Computed values

HSE06 run on trigonal RbMn₂AlO₆ in No. 163 finished: calculated smallest direct gap = 4.21 eV
HSE06 run on orthorhombic HgZn₂F₆ in No. 58 finished: calculated smallest direct gap = 3.88 eV
r²SCAN run on trigonal Gd₂MgTe₄ in No. 164 finished: calculated smallest direct gap = 1.30 eV
HSE06 run on alpha-NaFeO2-type SrHfN2 in R-3m finished: calculated smallest direct gap = 1.84 eV, density = 8.58 g cm⁻³, energy relative to competing phases = 11 meV/atom
HSE06 run on Li2CaGeO4 in I-42m finished: calculated smallest direct gap = 6.23 eV
HSE06 run on triclinic BeVO₂(AsO₄) in No. 1 finished: calculated smallest direct gap = 4.88 eV
HSE06 run on tetragonal Hg₂CdZnSe₄ in No. 121 finished: calculated smallest direct gap = 0.78 eV
HSE06 run on rhombohedral Tl₂SnTe₂ in No. 166 finished: calculated smallest direct gap = 0.52 eV
HSE06 run on orthorhombic TmAgSe₂ in No. 19 (remark: 4f levels left out) finished: calculated smallest direct gap = 2.02 eV
HSE06 run on BiOF in Cccm finished: calculated smallest direct gap = 4.49 eV, density = 3.71 g cm⁻³; vs measured: BiOF (matlockite (PbFCl) type, P4/nmm): band gap 3.6 eV; BiOF (zavaritskite, P4/nmm): density 9.21 g/cm³ (calculated from X-ray cell)
optB86b-vdW run on triclinic (PHI₃)(PO₂I₂) in No. 1 finished: calculated smallest direct gap = 1.63 eV
HSE06 run on trigonal NaBaBiF₆ in No. 143 finished: calculated smallest direct gap = 7.00 eV, density = 5.72 g cm⁻³, energy relative to competing phases = 15 meV/atom
HSE06 run on half-Heusler LiZnAs in F-43m finished: calculated smallest direct gap = 1.66 eV; vs measured: band gap 1.51 eV (300 K, optical absorption edge)
GGA-PBE run on tetragonal MgAl₂S₄ in No. 82 finished: calculated smallest direct gap = 3.57 eV; vs measured: MgAl2S4 (Pnma): band gap 4.14 eV (single crystal, 300 K, optical energy gap)
r²SCAN+U+rVV10 run on orthorhombic LiMnSi₂O₆ in No. 64 finished: calculated smallest direct gap = 3.09 eV
HSE06 run on monoclinic NaInF₄ in No. 14 finished: calculated smallest direct gap = 6.71 eV, density = 4.01 g cm⁻³
HSE06 run on monoclinic NaLiGeS₃ in No. 9 finished: calculated smallest direct gap = 3.85 eV
HSE06 run on Mg3BeSe4 in I-42m finished: calculated smallest direct gap = 3.72 eV, density = 3.47 g cm⁻³, energy relative to competing phases = 39 meV/atom
HSE06 run on orthorhombic RbLiBr₂ in No. 63 finished: calculated smallest direct gap = 5.58 eV
HSE06 run on monoclinic TlSrPbTaO₆ in No. 4 finished: calculated smallest direct gap = 3.29 eV
HSE06 run on orthorhombic Cs₂CdI₄ in No. 36 finished: calculated smallest direct gap = 4.05 eV
r²SCAN+rVV10 run on cubic Gd₃Cu₃Sb₄ in No. 220 finished: calculated smallest direct gap = 0.34 eV
HSE06 run on trigonal RbAg₃S₂ in No. 164 finished: calculated smallest direct gap = 3.10 eV
HSE06 run on scheelite CaWO₄ finished: calculated smallest direct gap = 5.83 eV, density = 6.05 g cm⁻³, energy relative to competing phases = -115 meV/atom; vs measured: density 6.06 g/cm³ (scheelite, 298 K)